DFT results

CrGeO6Sb(110) slab (#102); r2SCAN+U; ionization potential (IP): 6.80 eV
AlInN2(100) slab (#33); r2SCAN+rVV10; specific surface energy: 2.05 J m⁻²
Pb3Bi2Te2S4 (R-3m); r2SCAN+rVV10; magnetic moment: 0.00 Bohr magnetons per atom
S2Sc3Te2(31-1) slab (#12); r2SCAN; E_vac − EF: 4.07 eV
Ag2In2S5Zn (#8), arsenic-on-sulfur substitution (AsS); the study of a defect (r2SCAN, against HSE06's band edges); defect formation enthalpy at mid-gap EF under the growth conditions most favourable to the defect: 0.92 eV
CdTi (#129); PBEsol; average volume per atom: 18.2 Å³ per atom [measured: volume 18.88 Å³/atom (diffraction)]
Au7Mg (#225); r2SCAN+rVV10; bulk elastic modulus: 150 GPa
Ge2MnSe4 (#166); r2SCAN+rVV10; ρ: 5.62 g/cm^3; formation energy with respect to competing phases: 32 meV per atom; E_coh per atom: 3.63 eV atom⁻¹; density of states at the Fermi level: 0.26 per eV per atom
InPd3Zr8(111) slab (#123); r2SCAN; specific surface energy: 1.83 J m⁻²
S2Sc4Si(130) slab (#63); r2SCAN+rVV10; E_vac − EF: 3.49 eV
A15 V3Sb (Pm-3n); r2SCAN; heat of formation: -0.28 eV atom⁻¹
AuBi2 (#15); r2SCAN; elastic shear modulus: 14 GPa; Young's modulus (Y): 38 GPa
HgO6Pb2S (#2); r2SCAN; magnetic moment: 0.00 Bohr magnetons per atom
Al4Mo2Sc(101) slab (#139); r2SCAN; specific surface energy: 1.88 J m⁻²
LaSc7In8Se16 (C2/m); r2SCAN; elastic shear modulus: 24 GPa; Young's modulus (Y): 60 GPa
MgN2Ti (#166), neutral nitrogen vacancy (VN); r2SCAN with the RPA's correction; nitrogen vacancy energy E_vac with the random-phase approximation (RPA) correction: 2.64 eV